With DFT-LDA, we obtain for orthorhombic Hf2AlTiC4 (#47) ([100] axis strained uniaxially by +0.5%) an a of 3.171 Å, a length of lattice vector b of 4.393 Å, a lattice parameter c of 6.327 Å, a volumetric mass density of 9.040 g/cm^3, a mean nearest-neighbour (NN) spacing of 2.197 Å and a minimum first-shell distance around Hf of 2.198 Å.
With DFT (PBEsol), we obtain for hexagonal NbReSi (#189) an average volume per atom of 15 Å³ per atom.
Calculations on SnGeSi4N8 (Pm) (+1.5% biaxial strain in the (001) plane) with DFT (PBE) yield an average volume per atom of 12 Å³ per atom.
Calculations on monoclinic Ag2CuSn (#6) ((001) in-plane biaxial strain of +1.2%) with DFT (PBEsol) yield an a of 5.106 Å, a length of lattice vector b of 4.637 Å, a lattice parameter c of 5.722 Å, a volumetric mass density of 9.761 g/cm^3, a mean nearest-neighbour (NN) spacing of 2.762 Å and a minimum first-shell distance around Cu of 2.711 Å.
Calculations on Cu2CoSnSe4 (C2) (+1% biaxial strain in the (001) plane) with DFT (PBE) yield an average volume per atom of 23 Å³ per atom. In the lab, unstrained Cu2CoSnSe4 (I-42m) shows a volume of 22.72 Å³/atom (diffraction).
Calculations on tetragonal InBP2 (#115) with DFT (PBEsol) yield a theoretical band gap of 0.0 eV.
With DFT (PBEsol), we obtain for BaHf2O5 (C2/m) (+0.75% uniaxial strain along [010]) an average volume per atom of 15 Å³ per atom.
With DFT (PBEsol), we obtain for monoclinic Li2Mn2CoO8 (#12) ((001) in-plane biaxial strain of -2%) (remark: doubtful) a near-Fermi-level density of states (DOS, window half-width ≈ 0.4 eV) of 0.365 states/eV per atom, a spin polarisation near the Fermi level of 67.11 %, a max. atomic spin moment ms of 2.198 Bohr magnetons, an elastic strain energy of 6.970 meV per atom and an average in-plane stress (σxx + σyy)/2 (tensile > 0) of -5.356 GPa.
With DFT (PBE), we obtain for cubic CsPbCl3 (Pm-3m) an incompressibility of 22 GPa. As measured, CsPbCl3 (Pm-3m) has a bulk modulus of 20.5 GPa (cubic perovskite, 323 K, adiabatic, from single-crystal constants, pulse ultrasonic elastic constants).
With r2SCAN meta-GGA, we obtain for orthorhombic TaNb2N3 (#31) an a of 2.948 Å, a length of lattice vector b of 8.643 Å, a lattice parameter c of 5.108 Å, a volumetric mass density of 10.43 g/cm^3, a mean nearest-neighbour (NN) spacing of 2.223 Å and a minimum first-shell distance around Nb of 2.225 Å.
With MACE-MPA-0 (machine-learned potential), we obtain for trigonal ordered Mg0.25Cd0.75O (#156) (remark: without LO-TO splitting) a top zone-centre optical mode of 536 cm⁻¹.
With r²SCAN+D3(BJ), we obtain for MgO an average volume per atom of 9 Å³ per atom. Measurements on it find a volume of 9.28 Å³/atom (77 K, diffraction).
Calculations on triclinic Cs2Fe3CoF10 (#2) with PBE+U yield a max. atomic spin moment ms of 3.780 Bohr magnetons.
With PBE+U, we obtain for LiNbO3-type MgTiO3 (R3c) a hole effective mass mh* harmonically averaged over directions of 1.908 m_0.
With GW (G₀W₀@PBE), we obtain for trigonal ordered Ga0.5Al0.5N (#156) a theoretical minimum direct band gap of 4.296 eV.
With r²SCAN+rVV10, we obtain for orthorhombic CoNi2Si6 (#71) ((001) in-plane biaxial strain of +1.5%) (remark: doubtful: it includes the strain energy of another functional's geometry) an elastic strain energy of 7.778 meV per atom.
Calculations on HfSeTe (P2/m) (-1.2% uniaxial strain along [100]) with PBE+D3(BJ) yield an a of 6.359 Å, a length of lattice vector b of 3.792 Å, a lattice parameter c of 6.562 Å, a volumetric mass density of 8.086 g/cm^3, a mean nearest-neighbour (NN) spacing of 2.734 Å and a minimum first-shell distance around Te of 2.861 Å.
With PBE0, we obtain for trigonal Ti2Si3C5 (#156) (pressure: 8 GPa) a theoretical band gap of 2.6 eV.
With DFT-LDA, we obtain for ScTaO4 (Cmmm) (on the lattice of YTaO4) a theoretical band gap of 2.4 eV.
With PBE+D3(BJ), we obtain for WMoS4 (P21/m) a theoretical band gap of 0.0 eV. Experiment gives WMoS4 (alloy, P63/mmc) a band gap of 1.4 eV (photoluminescence at ambient conditions).
With DFT (PBE), we obtain for hexagonal ordered Hf0.5Ti0.5N (#187) (same cell size and shape as HfZrN2) a mean nearest-neighbour (NN) spacing of 2.277 Å and a mean Ti-site bond distance (CN = 6) of 2.268 Å.
With MACE-MPA-0 (machine-learned potential), we obtain for akimotoite (MgSiO3) (R-3) (-1.5% biaxial strain in the (0001) plane) a frequency of the lowest Γ-point optical mode (negative values denote imaginary frequencies) of 270.6 cm⁻¹.
Calculations on trigonal BaCd2Sb2 (#164) with DFT (PBE) yield a volumetric mass density of 6.000 g/cm^3, a mean nearest-neighbour (NN) spacing of 3.057 Å, an a of 4.872 Å, a lattice parameter c of 8.156 Å and a mean Sb-site bond distance (CN = 4) of 2.956 Å. Experiment gives BaCd2Sb2 (P-3m1) a = 4.77, c = 8.08 Å (single crystal, single-crystal X-ray diffraction).
With DFT (PBE), we obtain for monoclinic LaCuS2 (#14) (+2% [010] uniaxial strain, lateral dimensions fixed) a me* of 0.49 m_0.